Within PBEsol, tetragonal intermetallic Mn$_{2}$ZnAl [P4/mmm, No. 123] (uniaxial strain ε = -0.8% along [001]) is found to have a lattice constant a of 2.714 Å, a lattice constant c of 6.918 Å, a density of 6.591 g/cm³, a mean distance to the nearest neighbour of 2.583 Å, a shortest distance from Mn to its first shell of neighbours of 2.583 Å and a longest distance from Mn to its first shell of neighbours of 2.714 Å.

Within PBE0, tetragonal barium manganese antimonide BaMnSb$_{2}$ [I4/mmm, No. 139] (at p = 0.5 GPa) is found to have a largest spin moment on one atom of 4.286 μB. Experimentally, BaMnSb2 (I4/mmm) has an ordered moment of 3.95 μB (for Mn, at 4 K, by neutron diffraction, on a single crystal).

A two-dimensional crystal of WTe$_{2}$ (tungsten(IV) telluride) (both in-plane lattice constants changed by +1%) was studied in Stillinger-Weber (force field) (remark: without LO-TO splitting), where its highest zone-center phonon frequency equals 264 cm-1.

tetragonal CaAg$_{2}$GeO$_{4}$ [I-42m, No. 121] was studied in PBEsol, where its calculated smallest direct gap equals 0.348 eV.

Within r²SCAN+D3(BJ)-ATM, hexagonal bismuth niobium carbide BiNbC$_{2}$ [P6$_{3}$mc, No. 186] (at p = 1 GPa) is found to have a volume of 18.8 Å³/atom.

Within GW (G0W0 from PBE), tetragonal Rb$_{2}$Ca$_{2}$AsSb [P4mm, No. 99] (+1% isotropic strain within the (001) plane) is found to have a calculated smallest direct gap of 2.290 eV.

calcite-type gallium orthoborate [R-3c, No. 167] was studied in MACE-MPA-0 (machine-learned potential), where its volume equals 9.0 Å³/atom. Measurements on it find a volume of 8.53 Å³/atom (100 K, diffraction).

Within HSE06@PBE, cubic Y2O3 [Ia-3] is found to have a calculated smallest direct gap of 5.732 eV. In the lab, it shows a band gap of 5.6 eV (approximate value).

Within LDA, Ta2VN3 [P-6] is found to have a density of 12.24 g/cm³, a mean distance to the nearest neighbour of 2.033 Å, a lattice constant a of 5.048 Å, a lattice constant c of 2.796 Å and a mean distance from the V site to its 6 nearest neighbours of 2.056 Å.

orthorhombic SnGeO$_{4}$ [Cmmm, No. 65] (uniaxial strain ε = +4.5% along [100]) was studied in GW (G0W0 from LDA), where its calculated band gap equals 2.49 eV.

Within PBEsol, rock-salt lead monosulfide is found to have a volume of 25.7 Å³/atom. When it is measured, the volume is 26.06 Å³/atom (250 K, diffraction).

Within PBE+D3(BJ), rock-salt germanium carbide is found to have a volume of 10.2 Å³/atom.

trigonal titanium molybdenum nitride TiMoN$_{2}$ [P-3m1, No. 164] was studied in PBE, where its volume equals 9.9 Å³/atom.

Within PBE, tetragonal potassium magnesium phosphide KMgP [P4/nmm, No. 129] (-3% isotropic strain within the (110) plane) is found to have an energy relative to the unstrained cell of 10.70 meV/atom and a mean in-plane stress, positive in tension of -2.371 GPa.

Within optB88-vdW, gamma-InSe [R3m] (remark: doubtful: the gap is so narrow that the bands may be crossed or inverted) is found to have a calculated band gap of 0.12 eV. In experiments on InSe (R3m), the band gap is 1.26 eV (γ, single crystal, 300 K, direct).

Within HSE06, tetragonal scandium gallium aluminum nitride ScGaAlN$_{3}$ [I4mm, No. 107] ((001) biaxial strain, ε$_{∥}$ = -3%, ε$_{⊥}$ = 0) is found to have a calculated smallest direct gap of 1.845 eV.

Within PET-OMat-S (machine-learned potential), Te2P2O9 [Cc] (+0.5% uniaxial strain along [100]) is found to have a volume of 13.9 Å³/atom. As measured, unstrained Te2P2O9 (Cc) has a volume of 13.21 Å³/atom (298 K, diffraction).

Within PBE+D3(BJ), monoclinic TiVS$_{2}$Se$_{2}$ [P2/m, No. 10] is found to have a density of 4.871 g/cm³, a mean distance to the nearest neighbour of 2.407 Å, a lattice constant a of 5.741 Å, a lattice constant b of 3.310 Å, a lattice constant c of 5.757 Å and a β of the conventional cell of 91.26 °.

trigonal gold zinc tin oxide Au$_{2}$ZnSnO$_{4}$ [P-3m1, No. 164] was studied in LDA, where its density of states within about 0.2 eV of the Fermi level equals 0.602 states/eV per atom.

antifluorite dipotassium selenide was studied in r2SCAN, where its volume equals 37.8 Å³/atom. Measurements on it find a volume of 37.69 Å³/atom (diffraction).

tetragonal intermetallic CoIr$_{2}$NiAl$_{4}$ [I4mm, No. 107] was studied in SevenNet-l3i5 (machine-learned potential) (remark: doubtful: it relaxed to a cell whose proportions differ from the given one's by over 8%), where its elastic constant C44 equals 77.76 GPa, its Poisson's ratio (Hill average) equals 0.377, its longitudinal speed of sound in a polycrystal equals 5.387 km/s, its transverse speed of sound in a polycrystal equals 2.397 km/s and its elastic Debye temperature equals 342.5 K.

Within vdW-DF2, hexagonal zirconium molybdenum sulfide ZrMoS$_{4}$ [P-6m2, No. 187] (remark: doubtful: it includes the strain energy of another functional's geometry) is found to have a formation energy of -1.21 eV/atom.

Within LAK, HfMoCN [P-6] (remark: doubtful: it includes the strain energy of another functional's geometry) is found to have a formation energy of -0.68 eV/atom.

Within WC, orthorhombic zirconium platinum silicide ZrPtSi$_{4}$ [Amm2, No. 38] is found to have a density of states within about 0.2 eV of the Fermi level of 0.470 states/eV per atom.

Within HSE06, rhombohedral lanthanum bismuth aluminum oxide LaBiAl$_{2}$O$_{6}$ [R32, No. 155] (under +2.25% shear between [1-100] and [0001]) (remark: doubtful: the cells may differ in a second way, such as a distortion that only some of them made, so their differences needn't come from the stated change) is found to have a calculated band gap of 4.03 eV.

anatase titanium(IV) oxide (at p = 4 GPa) was studied in PBEsol, where its volume equals 11.1 Å³/atom. Experiment gives TiO2 (I41/amd) at ambient pressure a volume of 11.36 Å³/atom (diffraction).

Within RPBE, trigonal copper scandium gallium oxide Cu$_{2}$ScGaO$_{4}$ [P-3m1, No. 164] is found to have a formation energy of -1.78 eV/atom.

tetragonal Ga$_{3}$AlSb$_{2}$As$_{2}$ [P-4m2, No. 115] was studied in PBEsol, where its calculated band gap equals 0.31 eV.

Within SevenNet-l3i5 (machine-learned potential), cubic scandium gallium nitride ScGa$_{3}$N$_{4}$ [Pm-3m, No. 221] (+1.5% isotropic strain within the (110) plane) is found to have a lowest optical phonon at the zone centre (negative if imaginary) of -137.8 cm⁻¹.

trigonal ZrSe$_{2}$ (zirconium(IV) selenide) [P-3m1, No. 164] (under uniaxial strain of -4.5% in the [11-20] direction, other dimensions fixed) was studied in LDA, where its lowest optical phonon at the zone centre (negative if imaginary) equals 115.7 cm⁻¹.

Within PBEsol+U, SrCaFe2O6 [P4/mmm] is found to have a net magnetic moment of 0.81 μB/atom.

CuInO2 [P3m1] (+3% uniaxial strain along [0001], other dimensions held) was studied in PBE+D3(BJ), where its density of states within about 0.2 eV of the Fermi level equals 0.458 states/eV per atom, its mean Fermi velocity equals 1.794 10⁵ m/s, its energy relative to the unstrained cell equals 3.972 meV/atom and its uniaxial stress, positive in tension equals 2.852 GPa.